DFT results

DFT-PBEsol gives Sc₂SeTe [R3̄m] a bulk modulus of 79 GPa.
GFN1-xTB (tight binding) gives Pb₄Se₂SnTe₃ [R3m] (-3% isotropic strain within the (0001) plane) an energy relative to the unstrained cell of 12.31 meV/atom and a mean in-plane stress, positive in tension of -2.227 GPa.
r²SCAN+rVV10 predicts that Cr2Se3 [R-3c] has a largest spin moment on one atom of 3.179 μB. In the lab, Cr2Se3 (R-3) shows an ordered moment of 2.6 μB (for Cr, 6.5 K, quoted from the magnetic structure study of Adachi et al.).
LDA (VWN) gives FRuTe [P3m1] a magnetic moment of 0.32 μB/atom.
PET-OMat-S (machine-learned potential) predicts that InTi₂ [Cmcm] (biaxially strained by -2.25% in the (001) plane, cell otherwise fixed) (remark: without LO-TO splitting) has a highest zone-center phonon of 284 cm-1.
SevenNet-0 (machine-learned potential) predicts that BiNbO₄ [Cmc2₁] has a formation energy of -2.09 eV/atom.
hybrid DFT (HSE06) predicts that Ba₆MoO₁₂W [R3̄] has a density of 5.880 g/cm³, a mean distance to the nearest neighbour of 2.141 Å, a lattice constant a of 10.26 Å, a lattice constant c of 12.04 Å, a mean distance from Mo to its 6 nearest neighbours of 1.931 Å and a mean distance from W to its 6 nearest neighbours of 1.929 Å.
HSE06+D3(BJ) predicts that Mo₂S₃Se [Pm] has a theoretical band gap of 1.18 eV. Experiment gives Mo2S3Se (alloy, P63/mmc) an optical gap of 1.79 eV (1 layer, photoluminescence).
DFT (LDA) predicts that GaHf₂Sb₃ [P4̄m2] (pressure: 6 GPa) (remark: without LO-TO splitting) has a highest zone-center phonon of 225 cm-1.
DFT (r2SCAN) gives Mo₅NbZr₂ [C2/m] a theoretical band gap of 0.00 eV.
DFT-PBEsol gives AuMg₄Pd₂Rh [R3̄m] (uniaxial strain ε = -1% along [0001]) a lowest optical phonon at the zone centre (negative if imaginary) of 78.02 cm⁻¹.
hybrid DFT (HSE06) predicts that In4Al2AsPSb4 [C2] (remark: without LO-TO splitting) has a highest zone-center phonon of 346 cm-1.
DFT (LDA) gives D019 Fe3Ga [P63/mmc] (+1.6% uniaxial strain along [0001], other dimensions held) a density of states within about 0.2 eV of the Fermi level of 1.067 states/eV per atom, a spin polarisation near the Fermi level of 17.98 %, a largest spin moment on one atom of 1.806 μB, an energy relative to the unstrained cell of 3.108 meV/atom and a uniaxial stress, positive in tension of 5.771 GPa. In experiments on unstrained Fe3Ga (Fm-3m), the ordered moment is 1.5 μB (for Fe, 298 K, site A).
PBEsol+D3(BJ) predicts that c-BN (under uniaxial strain of -1.5% in the [111] direction, other dimensions fixed) has a theoretical smallest direct gap of 8.626 eV. Experimentally, BN (hexagonal layered, P63/mmc) has a smallest direct gap of 6.36 eV (film, 300 K, photocurrent excitation spectroscopy).
DFT (r2SCAN) gives K2LiAgThO4 [Cm] a theoretical smallest direct gap of 3.380 eV.
DFT-PBEsol predicts that GeZr [Cmcm] (+1.5% isotropic strain within the (001) plane) has a density of states within about 0.2 eV of the Fermi level of 0.333 states/eV per atom, a mean Fermi velocity of 4.367 10⁵ m/s, an energy relative to the unstrained cell of 5.918 meV/atom and a mean in-plane stress, positive in tension of 3.386 GPa.